GLLB-SC run on indium(III) chloride (InCl3), freestanding sheet finished: calculated smallest direct gap = 6.806 eV
DFT-PBEsol run on 2H-silicon carbide in P6_3mc, (11-20) plane strained biaxially by +1% finished: lattice constant a = 3.102 Å, lattice constant c = 5.108 Å, density = 3.149 g/cm³, mean distance to the nearest neighbour = 1.893 Å, shortest distance from Si to its first shell of neighbours = 1.893 Å, longest distance from Si to its first shell of neighbours = 1.916 Å; vs experimental value: unstrained SiC (2H wurtzite, P63mc): density 3.2 g/cm³ (single crystal, X-ray density, X-ray diffraction); unstrained SiC (α, wurtzite, P63mc): a = 3.081, c = 5.039 Å
DFT-PBEsol run on Ta2Nb3N5 in P-6m2, +0.8% biaxial strain in the (0001) plane finished: calculated band gap = 0.00 eV
DFT-r2SCAN run on ZrO2 in P42/nmc, -2% biaxial strain in the (110) plane finished: calculated band gap = 4.54 eV; vs experimental value: unstrained ZrO2 (tetragonal, P42/nmc): band gap 5.8 eV
DFT-PBEsol run on hafnium(IV) nitride (Hf3N4) in I-43d finished: volume = 15.1 Å³ per atom
GFN1-xTB (tight binding) run on ordered W0.5Mo0.5S2 in P-6m2, (0001) biaxial strain, ε_∥ = +2.4%, ε_⊥ = 0 (remark: doubtful: it relaxed to a cell whose proportions differ from the given one's by over 8%) finished: hole mass (harmonic mean over directions) = 0.690 m_e, energy relative to the unstrained cell = 12.96 meV/atom, mean in-plane stress, positive in tension = 4.778 GPa
PBE+U run on molybdenum vanadium oxide (MoV3O8) in Cm finished: density of states within about 0.4 eV of the Fermi level = 0.313 states/eV per atom
DFT (LDA) run on ordered PbSe0.5Te0.5 in R-3m, (0001) plane strained biaxially by -1% finished: energy relative to the unstrained cell = 1.463 meV/atom, mean in-plane stress, positive in tension = -0.803 GPa
DFT-HSE06 run on SnGe3SSe3 in Pm, at 1 GPa finished: calculated band gap = 1.04 eV
PET-OMat-S (machine-learned potential) run on Mo-Co compound MoCo2 in Fd-3m finished: formation energy = 0.03 eV per atom
DFT-PBE run on C15 MgCu2 finished: density of states within about 0.2 eV of the Fermi level = 0.416 states/eV per atom
MACE-MPA-0+D3(BJ) (machine-learned potential) run on Hg3S2Te in C2, C2-ordered, unlike-pair fraction 13% finished: energy relative to the C2 order with 27% unlike pairs = -1.606 meV/atom
PET-OMat-S (machine-learned potential) run on zirconium molybdenum nitride (ZrMoN2) in R-3m, (10-10) plane strained biaxially by +0.75% finished: energy relative to the unstrained cell = 0.573 meV/atom, mean in-plane stress, positive in tension = 1.276 GPa
DFT (LDA) run on Sn8C7Ge in P3m1 (remark: doubtful: it includes the strain energy of another functional's geometry) finished: formation energy = 0.79 eV per atom
DFT (LDA) run on double perovskite Cs2AgInF6 in Fm-3m finished: volume = 17.2 Å³ per atom
DFT-PBEsol run on molybdenum trioxide (MoO3), freestanding sheet, +1% equibiaxial in-plane strain finished: electron affinity = 6.76 eV
WC run on calcium indium telluride (CaIn2Te4) in I-4 finished: volume = 34.5 Å³ per atom
DFT-PBEsol run on TiSe2, sheet (remark: without LO-TO splitting) finished: highest zone-center phonon = 309 cm⁻¹
DFT-PBE run on cadmium mercury magnesium selenide (CdHgMg2Se4) in Pmm2 (remark: doubtful) finished: static dielectric constant = 11.7
GW (G0W0 from PBEsol) run on Al3P2As in I-4m2 finished: calculated band gap = 2.18 eV
HSE06@PBE run on defect chalcopyrite mercury gallium selenide, (110) plane strained biaxially by -3% finished: calculated smallest direct gap = 1.654 eV; vs experimental value: unstrained HgGa2Se4 (thiogallate, I-4): smallest direct gap 1.95 eV (300 K, optical)
DFT-PBEsol run on C11b Cr2Al in I4/mmm finished: volume = 12.3 Å³ per atom
DFT-PBEsol run on inverse perovskite Ba3PbO finished: volume = 31.7 Å³ per atom; vs experimental value: volume 32.54 Å³/atom (diffraction)
DFT-PBE run on tetragonal strontium zirconate, uniaxially strained by -0.8% along [001] finished: lattice constant a = 5.828 Å, lattice constant c = 8.336 Å, density = 5.321 g/cm³, mean distance to the nearest neighbour = 2.204 Å, shortest distance from Sr to its first shell of neighbours = 2.626 Å, longest distance from Sr to its first shell of neighbours = 2.914 Å; vs experimental value: unstrained SrZrO3 (tetragonal perovskite, I4/mcm): density 5.3 g/cm³ (1173 K, theoretical density); unstrained SrZrO3 (tetragonal, I4/mcm): a = 5.85, c = 8.295 Å (high-temperature form, above 900 C)
DFT (LDA) run on PbTaCSn in R3m finished: density of states within about 0.2 eV of the Fermi level = 0.588 states/eV per atom
optB88-vdW run on Hf2ZrSi3N8 in P1, (010) plane strained biaxially by -2% finished: hole mass (harmonic mean over directions) = 1.471 m_e
SevenNet-0 (machine-learned potential) run on tin hafnium zirconium oxide (Sn2HfZrO6) in P4mm (remark: without LO-TO splitting) finished: highest zone-center phonon = 719 cm⁻¹
rVV10 run on WMoSTe3 in P3m1, [11-20]–[0001] shear strain: +2.4% finished: calculated band gap = 0.33 eV
DFT-PBE run on vanadium tantalum titanium carbide (V2TaTiC4) in P2/c, (100) plane strained biaxially by -0.75% finished: lattice constant a = 5.258 Å, lattice constant b = 6.028 Å, lattice constant c = 5.213 Å, density = 8.065 g/cm³, mean distance to the nearest neighbour = 2.103 Å, shortest distance from V to its first shell of neighbours = 2.077 Å
DFT-PBEsol run on In6P5As in C222, +1.2% biaxial strain in the (001) plane finished: energy relative to the unstrained cell = 1.947 meV/atom, mean in-plane stress, positive in tension = 0.998 GPa
MACE-MPA-0 (machine-learned potential) run on LaLuO3 in P3m1, -0.75% biaxial strain in the (0001) plane finished: energy relative to the unstrained cell = 1.282 meV/atom, mean in-plane stress, positive in tension = -1.893 GPa
DFT-r2SCAN run on carbon (C), freestanding sheet, -0.5% equibiaxial in-plane strain finished: work function = 4.21 eV